Calculated properties

| Formula | Space group | System | lab value | Method | Result |
|---|---|---|---|---|---|
| cubic AgCu2Sn | F-43m | - | - | GGA-PBEsol | D_calc 9.455 g cm⁻³; average nearest-neighbour interatomic distance 2.722 Å; a 6.287 Å; Sn-site bond length averaged over the 8 nearest neighbours 2.722 Å |
| orthorhombic Ca2CuNi2O5 | Cmmm | - | - | r²SCAN | largest local magnetic moment (spin contribution) 1.390 Bohr magnetons |
| ZnCdGaAl3O8 | R3m | -0.75% biaxial strain in the (0001) plane | - | MACE-MPA-0 (machine-learned potential) | volume 10.4 Å³ per atom |
| orthorhombic ZrVP | Pnma | - | volume = 15.39 Å³/atom (diffraction) | r²SCAN | volume 15.3 Å³ per atom |
| monoclinic AlB5P6 | Pm | - | - | r2SCAN+rVV10 | theoretical E_g 0.62 eV |
| rhombohedral TaWCN | R3m | - | - | PET-MAD-S 1.6 (machine-learned potential) | E_f -0.44 eV/atom |
| monoclinic Ga2AlN3 | Cm | - | - | GGA-PBE | directional harmonic mean hole mass ⟨1/m_h*⟩⁻¹ 0.669 m_e |
| rhombohedral MgAl2S2Se2 | R-3m | - | - | DFT-LDA | volume 21.8 Å³ per atom |
| fcc In | - | - | In (I4/mmm): Poisson's ratio = 0.45 (cast) | GGA-PBE | C44 8.40 GPa; Poisson's ratio (Hill) 0.460 |
| monoclinic InGaAlP3 | Cm | -3% uniaxial strain along [010] | - | HSE06@PBE | theoretical lowest direct band-gap energy E_dir 2.172 eV |
| CuO | P42/mmc | - | CuO (tenorite, C2/c): density = 6.4 g/cm³ | DFT-LDA | a 2.860 Å; unit-cell parameter c 5.057 Å; D_calc 6.387 g cm⁻³; average nearest-neighbour interatomic distance 1.909 Å; minimum distance from Cu to its nearest neighbors 1.909 Å; largest Cu–ligand distance in the first coordination shell 1.909 Å |
| tetragonal NbAs2 | I4/mmm | - | - | PBE+D3(BJ) | mean density of states in a window of roughly ±0.2 eV centred on E_F 0.464 states/eV per atom; Fermi-surface average of v_F 8.116 10⁵ m/s |
| tetragonal BaTiAg2Sb4 | P4mm | - | - | PET-OMAD-S (machine-learned potential) | Hill-averaged shear modulus G_H 17.73 GPa; Hill-averaged Young's modulus 48.13 GPa; C11 78.69 GPa; C12 56.41 GPa; C13 43.06 GPa; C33 68.70 GPa |
| L12 Fe3Ga | Pm-3m | -0.75% biaxial strain in the (001) plane | - | GGA-PBE | total magnetic moment per atom 1.72 Bohr magnetons per atom |
| Ruddlesden-Popper Sr2ZrO4 | I4/mmm | at 4 GPa | - | rigid-ion Morse (force field) | Hill-averaged shear modulus G_H 65.44 GPa; Hill-averaged Young's modulus 170.2 GPa; C11 338.6 GPa; C12 55.29 GPa; C13 64.25 GPa; C33 244.0 GPa |
| orthorhombic BaPbHfZrO6 | Pmmm | +1% uniaxial strain along [010] | - | GGA-PBEsol | volume 14.4 Å³ per atom |
| WMoO6 | - | sheet, +2% uniaxial strain in its plane, at right angles to a shortest lattice vector, other dimensions held | - | GGA-PBE | average nearest-neighbour interatomic distance 1.783 Å; vertical height h between the lowest and highest atoms 6.381 Å; minimum distance from O to its nearest neighbors 1.680 Å; largest O–ligand distance in the first coordination shell 2.131 Å |
| trigonal Te | P3121 | - | - | SevenNet-l3i5 (machine-learned potential) | lowest Γ-point phonon frequency excluding acoustic modes (imaginary reported as negative) 59.01 cm⁻¹ |
| rhombohedral ordered Sc0.6In0.4N | R-3m | - | - | GGA-PBEsol | a 3.234 Å; unit-cell parameter c 38.91 Å; D_calc 6.143 g cm⁻³; average nearest-neighbour interatomic distance 2.255 Å |
| orthorhombic Ag2CdFeF7 | Imma | - | - | PBE+U | E_f -2.08 eV/atom |
| Ge9Si | R3m | - | - | Tersoff (force field) | Hill-averaged shear modulus G_H 57.81 GPa; Hill-averaged Young's modulus 139.0 GPa; Poisson's ratio (Hill) 0.202; Vickers hardness (empirical model) 8.729 GPa; polycrystalline longitudinal elastic wave velocity v_l 5.529 km/s; speed of sound (shear waves, polycrystal) 3.378 km/s |
| WMo3N4 | P-3m1 | -1.5% uniaxial strain along [0001] | - | GGA-PBE | theoretical E_g 0.00 eV |
| monoclinic ZnGaS2Cl | P2/m | at 4.5 GPa | - | GGA-PBE | largest Cl–ligand distance in the first coordination shell 2.592 Å; dilatation ΔV/V -9.243 % |
| rhombohedral ordered NaTa0.5Nb0.5O3 | R3 | -0.5% uniaxial strain along [0001] | - | GGA-PBE | a 5.551 Å; unit-cell parameter c 13.76 Å; D_calc 5.644 g cm⁻³; average nearest-neighbour interatomic distance 2.028 Å; minimum distance from O to its nearest neighbors 1.919 Å; largest O–ligand distance in the first coordination shell 2.087 Å |
| Sr3Ru2O5Br2 | I4/mmm | +3% biaxial strain in the (001) plane | - | PET-OMAD-S (machine-learned potential) | E_strained − E_unstrained 7.592 meV per atom; ⟨σ_∥⟩ (tension positive) 2.746 GPa |
| tetragonal MgZrOs2C4 | P4mm | -2% biaxial strain in the (110) plane | - | GGA-PBE | mean density of states in a window of roughly ±0.2 eV centred on E_F 0.477 states/eV per atom; E_strained − E_unstrained 8.543 meV per atom; ⟨σ_∥⟩ (tension positive) -6.134 GPa |
| hexagonal KHfPBr2 | P-6m2 | - | - | PW91 | C13 16.88 GPa; C33 71.75 GPa; C44 17.37 GPa; Poisson's ratio (Hill) 0.398 |
| KLiTaNbO6 | R3 | - | - | GGA-PBE | directional harmonic mean hole mass ⟨1/m_h*⟩⁻¹ 1.815 m_e |
| Zn3HgSe4 | Pm | -1.5% biaxial strain in the (010) plane | - | Stillinger-Weber (force field) | volume 23.6 Å³ per atom |
| Cs3Rb5O4 | R3m | - | - | RPBE | lowest Γ-point phonon frequency excluding acoustic modes (imaginary reported as negative) 41.59 cm⁻¹ |
| orthorhombic Ti2CN | Pmmn | +1.6% uniaxial strain along [100] | - | GGA-PBEsol | volume 9.7 Å³ per atom |
| Au4Cu5Sn3 | P3m1 | - | - | GGA-PBEsol | a 4.511 Å; unit-cell parameter c 11.08 Å; D_calc 12.43 g cm⁻³; average nearest-neighbour interatomic distance 2.704 Å |